Computed values

At the LAK level, ordered PbGe0.5Si0.5O4 (P-4m2, tetragonal) (remark: doubtful) shows a harmonic mean of the directional hole effective masses of 4.211 m0.
At the r2SCAN meta-GGA level, HfTi3Si4 (Pm) (+2.4% uniaxial strain along [001]) shows a N(E) within ~0.2 eV of EF of 0.271 states/eV per atom.
At the r2SCAN meta-GGA level, Ru2Co2NiSi10 (R3m, rhombohedral) ((0001) plane strained biaxially by +3%) shows an a-axis lattice constant of 3.887 Å, a length of lattice vector c of 47.95 Å, a crystal density of 5.238 g/cm3, a mean NN distance of 2.344 Å, a shortest Si–neighbor distance in the first coordination shell of 2.256 Å and a maximum distance from Si to its first-shell neighbors of 2.763 Å.
At the DFT-LDA level, ordered NaBiSe1.5S0.5 (Imm2, orthorhombic) shows a heat of formation of -0.7 eV atom⁻¹.
At the Stillinger-Weber (force field) level, ordered CdS0.5Te0.5 (P3m1, trigonal) ((0001) plane strained biaxially by +2%) shows a total energy per atom referenced to zero strain of 6.815 meV atom⁻¹ and an average in-plane stress (tensile positive) of 1.868 GPa.
According to GGA-PBEsol, CdSnAl4O8 (C2/m, monoclinic) has an avg. NN distance at the Cd site (6 neighbors) of 2.261 Å.
At the PBE+U level, Na6Mn7O14 (R-3, rhombohedral) shows a heat of formation of -2.0 eV atom⁻¹.
At the r2SCAN meta-GGA level, ordered Hf0.5Zr0.5N (C2, monoclinic) shows an atomic volume of 12 A^3/atom.
According to r2SCAN meta-GGA, OsMnCoSi (F-43m) has an atomic volume of 12 A^3/atom.
At the r2SCAN meta-GGA level, ordered LiTa0.5Nb0.5O3 (Fm-3m, cubic) shows an atomic volume of 12 A^3/atom.
According to PBE+D3, CeAuSn (P6_3mc, hexagonal) has a magnetization M of 0.3 Bohr magnetons per atom.
According to GGA-PBE, Sc2YN3 (I4/mmm, tetragonal) (keeping the Sc2InN3 lattice) has a N(E) within ~0.2 eV of EF of 0.024 states/eV per atom.
According to TPSS, TiPtNi2Si4 (Pm, monoclinic) has a N(E) within ~0.2 eV of EF of 0.467 states/eV per atom.
At the rev-vdW-DF2 level, MgPbO2 (P4mm, tetragonal) shows an electron band mass of 0.39 m0.
According to SCAN, MnAlPb (P4/nmm) has a N(E) within ~0.2 eV of EF of 0.517 states/eV per atom, a degree of spin polarisation around EF of -33.22 % and a maximum atom-resolved spin moment of 3.195 μ_B.
At the CHGNet 0.3.0 (machine-learned potential) level, BaPbTiSnO6 (P42/mmc) (-1.6% uniaxial strain along [001]) shows an atomic volume of 14 A^3/atom.
According to r2SCAN meta-GGA, HfTi3N4 (Cmmm) (+2% biaxial strain in the (100) plane) has an a-axis lattice constant of 6.027 Å, a length of lattice vector b of 8.813 Å, a length of lattice vector c of 3.124 Å, a crystal density of 7.569 g/cm3, a mean NN distance of 2.165 Å and a shortest Ti–neighbor distance in the first coordination shell of 2.149 Å.
According to PET-MAD-S 1.6 (machine-learned potential), VW3 (Cmmm, orthorhombic) ((001) plane strained biaxially by -1%) has a total energy per atom referenced to zero strain of 4.027 meV atom⁻¹ and an average in-plane stress (tensile positive) of -4.225 GPa.
At the r2SCAN meta-GGA level, tetragonal perovskite BaTiO3 (remark: doubtful: it includes the strain energy of another functional's geometry) shows a total energy with respect to the Amm2 structure of 0.36 meV atom⁻¹.
At the PBEsol+D3 level, Lu3CuS3Te2 (P-62m, hexagonal) ((10-10) plane strained biaxially by +3%) shows an electron band mass of 0.60 m0.
According to PBE+U, NaVSiO4 (Cmcm, orthorhombic) has a heat of formation of -2.7 eV atom⁻¹.
According to PBE+D3, CdZn3O4 (Cm) (+2% biaxial strain in the (100) plane, other dimensions held) has an electron band mass of 0.08 m0.
According to GGA-PBE, ordered Ba0.5Sr0.5RuO3 (Amm2, orthorhombic) (+1% uniaxial deformation along [100]) has a maximum distance from O to its first-shell neighbors of 2.069 Å and a mean strain normal to the load axis of -0.320 %.
According to GGA-PBE, PtCoSe2 (R-3m, rhombohedral) has a K0 of 100 GPa.
According to GGA-PBE, BaAg2ZrTe4 (Cmm2) (-0.5% uniaxial strain along [010]) has a maximum distance from Ba to its first-shell neighbors of 3.782 Å and a mean strain normal to the load axis of 0.066 %.
According to LDA (VWN), VWS4 (P-6m2, hexagonal) has a magnetization M of 0.0 Bohr magnetons per atom.
According to PBE+D3(BJ), Pt3TeSe5 (P3m1, trigonal) has a heat of formation of -0.4 eV atom⁻¹.
According to rSCAN, Ir2Ni (P-3m1, trigonal) has a N(E) within ~0.2 eV of EF of 1.203 states/eV per atom and a mean Fermi velocity ⟨vF⟩ of 4.231 10⁵ m/s.
According to PET-OMat-S (machine-learned potential), 8H-SiC has an atomic volume of 10 A^3/atom. Experimentally, it has a volume of 10.34 Å³/atom (8-layer polytype, diffraction).
According to GGA-PBE, cubic SrZrO3 (Pm-3m, cubic) (+3% equibiaxial strain in (111), other strain components zero) has a mean NN distance of 2.294 Å, a shortest Sr–neighbor distance in the first coordination shell of 2.975 Å and a maximum distance from Sr to its first-shell neighbors of 3.033 Å.
According to GGA-PBE, ordered NbAs0.5P0.5 (Pc, monoclinic) ((001) plane strained biaxially by -0.75%) has an atomic volume of 17 A^3/atom.
According to GGA-PBE, Lu2FeGe3 (P6_3/mmc, hexagonal) has a magnetization M of 0.2 Bohr magnetons per atom.